First-principles data

Task: estimate the GGA-PBEsol result for wurtzite cadmium(II) telluride [#186] (remark: without LO-TO splitting).
Answer: highest zone-center phonon 145 cm⁻¹
Measurements on CdTe (F-43m) find a highest zone-centre phonon of 141 cm⁻¹ (Raman scattering).

Q: What does GGA-PBEsol give for B20 PtAl [P213] (at 7.5 GPa) (remark: without LO-TO splitting)?
A: The highest zone-center phonon is 370 cm⁻¹.

Q: What does GGA-PBE give for wurtzite boron monoarsenide [#186] (remark: without LO-TO splitting)?
A: The highest zone-center phonon is 685 cm⁻¹.
In experiments on BAs (zinc blende, F-43m), the highest zone-centre phonon is 697.7 cm⁻¹ (single crystal, Raman spectroscopy).

Q: What does GGA-PBEsol give for 3R-LaCuO₂ (remark: without LO-TO splitting)?
A: The highest zone-center phonon is 648 cm⁻¹.
When LaCuO2 (R-3m) is measured, the highest zone-centre phonon is 652 cm⁻¹ (3-layer polytype, powder, Raman).

Task: estimate the GFN1-xTB (tight binding) result for nickel disilicide [#225] (at 8 GPa) (remark: without LO-TO splitting).
Answer: highest zone-center phonon 247 cm⁻¹

Q: What does GGA-PBE give for B2 TiRu [#221] (+3% biaxial strain in the (110) plane) (remark: without LO-TO splitting)?
A: The highest zone-center phonon is 211 cm⁻¹.

Task: estimate the PET-OMAD-S (machine-learned potential) result for cubic lutetium dihydride (remark: without LO-TO splitting).
Answer: highest zone-center phonon 1192 cm⁻¹
Experiment gives it a highest zone-centre phonon of 1200 cm⁻¹ (powder, Raman spectroscopy).

Q: What does r²SCAN give for rock-salt niobium(IV) carbide [#225] (+1.6% biaxial strain in the (111) plane, other dimensions held) (remark: without LO-TO splitting)?
A: The highest zone-center phonon is 480 cm⁻¹.
Measurements on unstrained NbC (Fm-3m) find a zone-centre TO phonon of 17 THz (zone-centre optical mode, TO and LO not distinguished).

Q: What does GGA-PBE give for diamond (carbon) (at 4 GPa) (remark: without LO-TO splitting)?
A: The highest zone-center phonon is 1306 cm⁻¹.
Experimentally, C (diamond, Fd-3m) at ambient pressure has a highest zone-centre phonon of 1332 cm⁻¹ (single crystal, Raman).

Task: estimate the GGA-PBEsol result for Heusler LiAg₂Sn (remark: without LO-TO splitting).
Answer: highest zone-center phonon 288 cm⁻¹

Q: What does GGA-PBEsol give for ZrSiC2 [P3m1] (remark: without LO-TO splitting)?
A: The highest zone-center phonon is 765 cm⁻¹.

Task: estimate the PET-OMAD-S (machine-learned potential) result for pyrite-type iron ditelluride [#205] (remark: without LO-TO splitting).
Answer: highest zone-center phonon 251 cm⁻¹

Q: What does SevenNet-0 (machine-learned potential) give for B1 cadmium monoxide (-1.5% biaxial strain in the (111) plane) (remark: without LO-TO splitting)?
A: The highest zone-center phonon is 258 cm⁻¹.
As measured, unstrained CdO (rocksalt, Fm-3m) has a highest zone-centre phonon of 262 cm⁻¹ (infrared measurements).

Q: What does GGA-PBEsol give for rock-salt CaS [Fm-3m] (remark: without LO-TO splitting)?
A: The highest zone-center phonon is 230 cm⁻¹.
When it is measured, the highest zone-centre phonon is 232 cm⁻¹ (infrared spectroscopy).

Task: estimate the GGA-PBEsol result for HfNb₂CN₂ [#164] (remark: without LO-TO splitting).
Answer: highest zone-center phonon 656 cm⁻¹

Task: estimate the PET-OMAD-S (machine-learned potential) result for the hafnium tantalum nitride HfTaN₂ [#187] (remark: without LO-TO splitting).
Answer: highest zone-center phonon 648 cm⁻¹